* Ag5 Cd1 (P4/mmm): PBEsol density of states within about 0.2 eV of the Fermi level 0.271 states/eV per atom, Drude plasma energy (mean over directions) 8.482 eV, Drude plasma energy (in the basal plane) 8.486 eV, Drude plasma energy (along c) 8.473 eV, resistivity times mean free path, ρλ (mean over directions) 9.194 10⁻¹⁶ Ω m², resistivity times mean free path, ρλ (in the basal plane) 8.932 10⁻¹⁶ Ω m²
* HfZrCo2As2 (P-4m2), on the lattice of HfZrIr2As2: PBEsol+U calculated band gap 0.9 eV
* Pd4 Te1 (P-421c): PBEsol elastic Debye temperature 221.1 K
* MgAlIn2 (I-4m2), -1.5% biaxial strain in the (001) plane: HSE06 lowest optical phonon at the zone centre (negative if imaginary) 85.10 cm⁻¹
* Cd1 Cl1 Sb1 (P21/m): r²SCAN+D3(BJ) (remark: doubtful: it relaxed to a cell whose proportions differ from the given one's by over 8%) lowest optical phonon at the zone centre (negative if imaginary) 26.87 cm⁻¹
* ordered Nb3Mo0.5W1.5 (Amm2): PET-OMAD-S (machine-learned potential) bulk modulus 195 GPa
* FeSi-type ruthenium monosilicide (P213): PBEsol+DMFT largest lasting moment of a d shell in the paramagnet 0.087 μB, largest instantaneous moment of a d shell 1.419 μB
* Cu1 O2 Rb1 (Cmcm): TM volume 19 Å³ per atom [measured: volume = 19.50 Å³/atom (diffraction)]